Task: estimate the PET-OMAD-S (machine-learned potential) result for tetragonal AgZrNO (space group P4/mmm) (2.5 GPa).
Answer: cell volume per atom 11.8 Å³ per atom

Task: estimate the LDA result for Ag3AsS3 (space group R3c) (remark: doubtful: it includes the strain energy of another functional's geometry).
Answer: formation energy from the elements -0.10 eV atom⁻¹
As measured, it has a formation enthalpy of -111.3 kJ/mol (powder, 298 K, high-temperature reaction calorimetry).

Q: What does PBEsol give for orthorhombic BeSiN2 (space group Pna21)?
A: The calculated Eg^dir is 5.109 eV.

Q: What does PET-MAD-S 1.6 (machine-learned potential) give for rhombohedral Al3MoC4 (space group R-3m)?
A: The G_VRH is 80.91 GPa, the VRH Young's modulus is 216.6 GPa, the single-crystal elastic constant C11 is 317.2 GPa, the single-crystal elastic constant C12 is 179.6 GPa, the single-crystal elastic constant C13 is 166.5 GPa and the single-crystal elastic constant C33 is 354.8 GPa.

Q: What does N12 give for monoclinic CaTiF5 (space group C2/c)?
A: The net magnetization is 0.14 μB per atom.

Q: What does PBEsol give for monoclinic CuBS2 (space group P2_1) (-0.75% axial strain in the [001] direction)?
A: The cell volume per atom is 15.1 Å³ per atom.

Task: estimate the PBEsol result for an isolated sheet of TaTiS2Se2 (remark: doubtful).
Answer: workfunction 5.73 eV

Q: What does SOGGA11 give for monoclinic Ta5Cu (space group C2/m) (remark: doubtful: it includes the strain energy of another functional's geometry)?
A: The formation energy from the elements is 0.17 eV atom⁻¹.